PET-OMat-S (machine-learned potential) run on CoFe2Pt2 (space group I4mm) finished: formation energy from the elements = -0.08 eV per atom
PBE+D3(BJ) run on Sn3S2Se4 (space group P3m1) finished: formation energy from the elements = -0.41 eV per atom
DFT-LDA run on ordered W0.5Mo0.5O3 (space group P4/mmm) finished: formation energy from the elements = -2.35 eV per atom
revPBE run on Al8Cu2PtRu (space group C2) finished: formation energy from the elements = -0.35 eV per atom
DFT (PBE) run on ordered InSe0.125S0.125Te0.75 (space group Cmm2) finished: formation energy from the elements = -0.31 eV per atom
DFT (PBE) run on CoIr2NiSi4 (space group Pm) finished: formation energy from the elements = -0.58 eV per atom
SevenNet-0 (machine-learned potential) run on Ge2O5SiZn (space group P3m1) (remark: doubtful: it includes the strain energy of another functional's geometry) finished: formation energy from the elements = -1.33 eV per atom
PW91 run on MnNi6Pt (space group P4/mmm) (remark: doubtful: it includes the strain energy of another functional's geometry) finished: formation energy from the elements = -0.05 eV per atom
DFT (PBEsol) run on AgHgIn6 (space group P-6m2) finished: formation energy from the elements = 0.04 eV per atom
DFT (PBE) run on NiPt (space group R-3m) finished: formation energy from the elements = -0.05 eV per atom [lab value: NiPt (P4/mmm): formation enthalpy = -19 kJ/mol (298 K, calorimetry)]
DFT (PBEsol) run on divanadium nitride (space group I41/amd) finished: formation energy from the elements = -1.03 eV per atom [lab value: V2N (P-31m): formation enthalpy = -264.5 kJ/mol (298 K)]
DFT-LDA run on Bi2GeIn2Se7 (space group P-3m1) (remark: doubtful: it includes the strain energy of another functional's geometry) finished: formation energy from the elements = -0.37 eV per atom
DFT (PBE) run on wolframite InTaO4 (space group P2/c) finished: formation energy from the elements = -2.36 eV per atom
DFT-LDA run on α-NaFeO2-type sodium indate (space group R-3m) finished: formation energy from the elements = -1.97 eV per atom
DFT (PBE) run on Al2AsB2N3 (space group Pmm2) (remark: doubtful: it includes the strain energy of another functional's geometry) finished: formation energy from the elements = 0.04 eV per atom
MACE-MPA-0 (machine-learned potential) run on indium niobate (space group P-4m2) finished: formation energy from the elements = -2.20 eV per atom
DFT (PBEsol) run on ordered Zr0.5Ti0.5WSi2 (space group Pm) finished: formation energy from the elements = -0.44 eV per atom
SevenNet-l3i5+D3(BJ) (machine-learned potential) run on ordered Ge0.5Si0.5O2 (space group C2221) finished: formation energy from the elements = -2.21 eV per atom
AM05 run on PdPtS2Te2 (space group P2/m) (remark: doubtful: it includes the strain energy of another functional's geometry) finished: formation energy from the elements = -0.30 eV per atom
DFT (r2SCAN) run on Co2IrSi6 (space group P-3m1) finished: formation energy from the elements = -0.44 eV per atom
DFT-LDA run on CuGa5Se8 (space group P-42m) finished: formation energy from the elements = -0.54 eV per atom
DFT-LDA run on As2GeS2Te2 (space group R3m) (remark: doubtful: it includes the strain energy of another functional's geometry) finished: formation energy from the elements = -0.03 eV per atom
DFT-LDA run on As5SbSe2Te7 (space group P3m1) (remark: doubtful: it includes the strain energy of another functional's geometry) finished: formation energy from the elements = -0.03 eV per atom
DFT (PBEsol) run on CoSb2 (space group Pnnm) finished: formation energy from the elements = -0.22 eV per atom [lab value: CoSb2 (P21/c): formation enthalpy = -54 kJ/mol (298 K)]
DFT (PBEsol) run on FeHf2NbO8 (space group Cmm2) finished: formation energy from the elements = -2.85 eV per atom
RPBE run on CsGaSeTe (space group Fmmm) (remark: doubtful: it includes the strain energy of another functional's geometry) finished: formation energy from the elements = -0.78 eV per atom
DFT (r2SCAN) run on ordered Na0.5Li0.5TaO3 (space group R3) (remark: doubtful: it includes the strain energy of another functional's geometry) finished: formation energy from the elements = -2.93 eV per atom
rev-vdW-DF2 run on MoPdTe4 (space group P2/m) finished: formation energy from the elements = -0.11 eV per atom
PET-OMat-S (machine-learned potential) run on YPt2Pb2 (space group I4/mmm) finished: formation energy from the elements = -0.22 eV per atom
r2SCAN+rVV10 run on FeMo2 (space group P-3m1), P-3m1 order with 67% unlike pairs (remark: doubtful: it includes the strain energy of another functional's geometry) finished: formation energy from the elements = 0.19 eV per atom
MACE-MPA-0 (machine-learned potential) run on AuCuInSn (space group P3m1) finished: formation energy from the elements = -0.12 eV per atom
PBE+D3(BJ) run on ordered InTe0.125S0.375Se0.5 (space group P3m1) finished: formation energy from the elements = -0.47 eV per atom